Formula  Space group  Case  Method  Remark  Result  measured
NiZnAl  P4<sub>2</sub>/mmc, no. 131  on the lattice of NiZnGa  r2SCAN  -  net moment 0.0 μB per atom  -
B5N4P  I-4  -  r2SCAN  doubtful  mean electron mass 0.36 electron masses  -
Mg<sub>2</sub>Zn<sub>3</sub>S<sub>4</sub>Te  R3m, no. 160  -  r2SCAN  -  lowest optical phonon at the zone centre (negative if imaginary) 30.39 cm⁻¹; mean lattice thermal conductivity at 300 K 7.058 W/(m K); lattice thermal conductivity across the c axis at 300 K 8.859 W/(m K); mean lattice thermal conductivity at 300 K with a single isotope of each element 7.311 W/(m K)  -
C40 CrSi2  P6222  -3% biaxial strain in the (0001) plane  PBEsol  -  volume 11 Å³ per atom  unstrained CrSi2 (P6422): volume 12.02 Å³/atom (diffraction)
In<sub>2</sub>Ga<sub>2</sub>AsP<sub>2</sub>Sb  P2, no. 3  -  r²SCAN+rVV10  doubtful: it includes the strain energy of another functional's geometry  energy of formation -0.3 eV per atom  -
ordered AuMg<sub>0.5</sub>Zn<sub>0.5</sub>  P4/mmm, no. 123  on the lattice of Au2AgZn  HSE06  doubtful  mean Fermi velocity 12.62 10⁵ m/s  -
IrB  Cmcm, no. 63  -  MACE-MPA-0 (machine-learned potential)  -  volume 11 Å³ per atom  -
Nb<sub>6</sub>RhPt  Pm-3, no. 200  -  vdW-DF-cx  -  volume 17 Å³ per atom  -
ordered Mg<sub>0.5</sub>Cd<sub>0.5</sub>O  R-3m, no. 166  -  PBEsol+D3(BJ)  -  calculated smallest direct gap 1.940 eV  -
Sc<sub>2</sub>InGaN<sub>4</sub>  R3m, no. 160  -  r²SCAN+rVV10  -  volume 11 Å³ per atom  -
ZrSi<sub>2</sub>C<sub>3</sub>  Imm2, no. 44  +1.5% uniaxial strain along [010]  PBEsol  -  energy relative to the unstrained cell 1.525 meV/atom; uniaxial stress, positive in tension 2.656 GPa  -
AgIn<sub>3</sub>P<sub>2</sub>Se<sub>2</sub>  P-4m2, no. 115  -  vdW-DF3-opt1  -  energy of formation -0.3 eV per atom  -
ZnTlF<sub>3</sub>  Pm-3m, no. 221  -  PBEsol  -  volume 14 Å³ per atom  -
In<sub>2</sub>AlGaS<sub>4</sub>  P1, no. 1  -  PET-OMAD-S (machine-learned potential)  -  lowest optical phonon at the zone centre (negative if imaginary) 43.93 cm⁻¹  -
TiMo<sub>2</sub>Zr<sub>6</sub>N<sub>3</sub>  C2/m, no. 12  -  PET-OMat-S (machine-learned potential)  -  transverse speed of sound in a polycrystal 2.667 km/s; elastic Debye temperature 348.2 K  -
Mn<sub>3</sub>Ge  I4/mmm, no. 139  -  PBEsol+SOC  not the ground state  net moment 1.2 μB per atom  saturation moment per atom 0.23 μB (D0_22, 298 K, composition Mn3.4Ge)
CdAl<sub>2</sub>Se<sub>4</sub>  Cccm, no. 66  -  HSE06  -  energy of formation -0.8 eV per atom  -
rhombohedral LaAlO<sub>3</sub>  R-3c, no. 167  +2.4% uniaxial strain along [1-100], other dimensions held  HSE06  -  calculated smallest direct gap 5.179 eV  unstrained LaAlO3 (R-3c): band gap 5.6 eV (single crystal, optical measurement)
Ca3GeO5  P-43m  -  rVV10  -  hole mass (harmonic mean over directions) 2.103 m_e  -
Hg<sub>3</sub>S<sub>2</sub>Se  Cmc2<sub>1</sub>, no. 36  -  PBEsol  -  energy of formation -0.2 eV per atom  -
ZrCr<sub>2</sub>SiC<sub>4</sub>  P3m1, no. 156  -  HSE06  -  energy of formation 0.5 eV per atom  -
Hf<sub>2</sub>TaCN  R3m, no. 160  -  r2SCAN  -  density 13.78 g/cm³; mean distance to the nearest neighbour 2.248 Å; lattice constant a 3.195 Å; lattice constant c 23.07 Å; mean distance from the Ta site to its 3 nearest neighbours 2.216 Å  -
CaZnO<sub>2</sub>  P4/mmm, no. 123  -  HSE06  -  bulk modulus 121 GPa  -
Mn<sub>2</sub>N  P6<sub>3</sub>/mmc, no. 194  -  vdW-DF-cx  -  volume 9 Å³ per atom  -